First-principles data

Experimentally, Cu3Au (Pm-3m) has a volume of 13.08 Å³/atom (diffraction). At the AM05 level, auricupride (Cu3Au) shows a volume per atom of 12.7 Å³ per atom.

In the lab, Ge (Fd-3m) shows a volume of 22.64 Å³/atom (298 K, diffraction). According to PBEsol, orthorhombic Ge [#63] has a volume per atom of 24.6 Å³ per atom.

Measurements on unstrained GdN (Fm-3m) find a volume of 15.62 Å³/atom (diffraction). According to PBEsol, GdN [Fm-3m] (-1.5% biaxial strain in the (001) plane) has a volume per atom of 14.6 Å³ per atom.

At the PET-OMat-S (machine-learned potential) level, tetragonal Cr3P [#121] ((110) in-plane biaxial strain of -1%) shows a volume per atom of 11.3 Å³ per atom.